crystal  symmetry  case  method  remark  result  measured
PrNiSi2  Amm2  -  r2SCAN  -  maximum site-projected spin moment 2.078 Bohr magnetons  -
K2ZnGeO4  I-4  on the lattice of K2CdGeO4  r2SCAN  without LO-TO splitting  maximum zone-center phonon frequency (no LO-TO splitting) 742 cm⁻¹  unstrained K2ZnGeO4 (Pca21): highest zone-centre phonon = 801.5 cm⁻¹ (powder, Raman)
ZnCd₂Se₃  I2₁2₁2₁  -  rSCAN  doubtful: it includes the strain energy of another functional's geometry  alloy formation enthalpy from the P6222 parent compounds ZnSe and CdSe 11.93 meV atom⁻¹  -
CaZn₂SSe₂  I-4m2  -  r2SCAN  -  cell volume per atom 25.1 Å3/atom  -
Co₃Al₂Ge₂  Immm  at the lattice parameters of Co₃Ga₂Ge₂  r2SCAN+rVV10  -  mean density of states in a window of roughly ±0.2 eV centred on EF 0.426 states/eV per atom  -
ZrV₂TaN₄  P2/m  -  r2SCAN  -  mass density 8.603 g/cm3; nearest-neighbor distance averaged over all atoms 2.155 angstrom; lattice parameter a 5.196 angstrom; unit-cell edge length b 3.152 angstrom; cell length c 5.404 angstrom; cell angle beta (conventional cell) 110.3 °  -
Pd₃Cu₅  Cmmm  +1.6% axial strain in the [001] direction  SevenNet-0 (machine-learned potential)  -  cell volume per atom 13.4 Å3/atom  -
LaZn₂HgSi  Fmm2  -  PBEsol  -  mean density of states in a window of roughly ±0.4 eV centred on EF 0.286 states/eV per atom; highest phonon frequency at q = 0 for the cell used in the calculation 312.6 cm⁻¹; alloy formation enthalpy from the I4mm parent compounds LaZn₃Si and LaHg₃Si -16.49 meV atom⁻¹  -